Calculated properties

When epsilon-MoO₃ (+4.5% (001) biaxial strain, out-of-plane dimension fixed) is calculated with rVV10 (remark: without LO-TO splitting), the top optical phonon is 984 cm⁻¹. When unstrained MoO3 (orthorhombic alpha, Pnma) is measured, the highest zone-centre phonon is 996 cm⁻¹ (300 K, micro-Raman).
When Ca₂PdRh [Fm3̄m, #225] (fixed Ca₂PdAu cell) is calculated with OFR2, the computed band gap is 0.0 eV.